Formula, Symmetry, Case, Method, Remark, Result, measured
trigonal B₃NPAs, No. 156, -, DFT (r2SCAN), -, electron effective mass 0.30 m₀, -
monoclinic yttrium monoaluminate (YAlO₃), No. 8, -, DFT (r2SCAN), -, cell volume per atom 12 Å³ per atom, YAlO3 (P63/mmc): volume 12.34 Å³/atom (diffraction)
MoS3, -, "sheet, -0.5% biaxial strain in its plane", DFT (LDA), doubtful: the cell may not be fully relaxed, IP 6.3 eV, -
Cd2CrO4, Fmmm, -, DFT (r2SCAN), not the ground state; doubtful: it includes the strain energy of another functional's geometry, formation enthalpy -1.5 eV atom⁻¹, -
Hg4SSe2Te, P3m1, on the lattice of Cd4SSe2Te, DFT (PBE), -, Voigt–Reuss–Hill shear modulus 12.16 GPa; VRH-averaged elastic modulus E 33.60 GPa; second-order elastic constant C11 64.18 GPa; second-order elastic constant C12 42.28 GPa; second-order elastic constant C13 34.49 GPa; second-order elastic constant C33 76.27 GPa, -
cubic ThRh₂, No. 227, -, DFT (LDA), -, N(E) within ~0.2 eV of E_F 0.915 states/eV per atom, -
trigonal RuRhCo₂, No. 156, -0.75% biaxial strain in the (0001) plane, DFT (LDA), -, cell volume per atom 12 Å³ per atom, -
tetragonal lithium metagallate (LiGaO₂), No. 99, -, MACE-MPA-0 (machine-learned potential), doubtful: it includes the strain energy of another functional's geometry, formation enthalpy -1.7 eV atom⁻¹, -
tetragonal HoAgTe₂, No. 141, -, DFT (r2SCAN), -, calculated band gap E_g 0.0 eV, -
TiWCo4, F-43m, +1.5% biaxial strain in the (111) plane, DFT (PBE), -, N(E) within ~0.2 eV of E_F 1.621 states/eV per atom; spin polarisation in the vicinity of the Fermi level -19.36 %; largest on-site spin moment 0.597 Bohr magnetons; strain energy E_s 7.125 meV atom⁻¹; average in-plane stress (tensile positive) 6.352 GPa, -
Li6CdIn5, P3m1, "-2.4% biaxial strain in the (0001) plane, other dimensions held", DFT (PBE), doubtful, N(E) within ~0.4 eV of E_F 0.133 states/eV per atom, -
WMoN2, P-3m1, -, DFT (PBE), -, N(E) within ~0.4 eV of E_F 0.366 states/eV per atom, -
tetragonal La₂ScAlO₆, No. 123, at 2.5 GPa, DFT (PBEsol), -, lowest ω_opt(Γ) (< 0 if imaginary) -133.4 1/cm, -
orthorhombic ZrMoP₂, No. 44, +0.5% uniaxial strain along [001], DFT (PBE), -, N(E) within ~0.2 eV of E_F 0.288 states/eV per atom, -
L12 TiAl3, Pm-3m, -, DFT (LDA), -, N(E) within ~0.2 eV of E_F 0.579 states/eV per atom; ⟨v_F⟩ 5.260 10⁵ m/s, -
cubic indium trifluoride (InF₃), No. 221, -3.6% biaxial strain in the (001) plane, DFT (LDA), -, cell volume per atom 16 Å³ per atom, unstrained InF3 (R-3c): volume 15.19 Å³/atom (diffraction)
cubic K₂AgGaCl₆, No. 225, -1.5% biaxial strain in the (111) plane, HSE06@PBE, -, calculated band gap E_g 2.0 eV, -
monoclinic Si₂GeO₆, No. 5, +2.25% biaxial strain in the (001) plane, revPBE+D3(BJ), -, electron effective mass 0.57 m₀, -
3R-copper indium oxide, -, +1.5% biaxial strain in the (11-20) plane, DFT (PBE), -, strain energy E_s 4.885 meV atom⁻¹; average in-plane stress (tensile positive) 3.546 GPa, -
rhombohedral Hg₅S₃Se₂, No. 160, -, DFT (LDA), -, cell volume per atom 26 Å³ per atom, -
tetragonal MgScSe₂I, No. 119, at 6 GPa, DFT (LDA), -, lowest ω_opt(Γ) (< 0 if imaginary) -43.35 1/cm, -
orthorhombic WMoMnB₂, No. 65, -, SevenNet-l3i5 (machine-learned potential), -, formation enthalpy -0.5 eV atom⁻¹, -
BiIr2NbS8, Pmn21, -1% biaxial strain in the (001) plane, PET-MAD-S 1.6+D3(BJ) (machine-learned potential), -, cell volume per atom 20 Å³ per atom, -
L21 LuCu₂In, -, at 10 GPa, DFT (PBE), -, cell volume per atom 16 Å³ per atom, LuCu2In (Fm-3m) at ambient pressure: volume 17.24 Å³/atom (diffraction)
monoclinic Li₃FeNi₂O₆, No. 12, -, DFT (r2SCAN), -, magnetization M 0.6 μB per atom, -
tetragonal RuIrGeSi, No. 99, -0.5% biaxial strain in the (001) plane, DFT (PBEsol), -, length of lattice vector a 2.885 Å; length of lattice vector c 6.404 Å; ρ 12.28 g cm⁻³; mean nearest-neighbor separation 2.533 Å; d_min(Ru–first shell) 2.481 Å; maximum first-shell bond length around ruthenium 2.916 Å, -
rhombohedral In₃GaAs₂Sb₂, No. 160, +0.5% uniaxial strain along [11-20], vdW-DF-cx, doubtful: the gap is so narrow that the bands may be crossed or inverted, calculated minimum direct band gap 0.039 eV, -
monoclinic SnPbSi, No. 8, on the lattice of SnGeSi, DFT (PBEsol), -, N(E) within ~0.2 eV of E_F 0.087 states/eV per atom, -
hexagonal titanium(IV) oxide (TiO₂), No. 181, -, AM05, doubtful, directional harmonic mean hole mass ⟨1/m_h*⟩⁻¹ 1.657 m₀, "TiO2 (anatase, I41/amd): hole mass 0.8 m_e"
hexagonal InGaS₂, No. 187, "+4.5% biaxial strain in the (0001) plane, other dimensions held", MACE-MPA-0+D3(BJ) (machine-learned potential), -, strain energy E_s 30.27 meV atom⁻¹; average in-plane stress (tensile positive) 4.091 GPa, -
2H-gold, -, -, RPBE, -, N(E) within ~0.2 eV of E_F 0.304 states/eV per atom; ⟨v_F⟩ 13.07 10⁵ m/s, -
rhombohedral InGaAsSb, No. 160, +1% biaxial strain in the (0001) plane, PET-OMat-S (machine-learned potential), -, cell volume per atom 31 Å³ per atom, -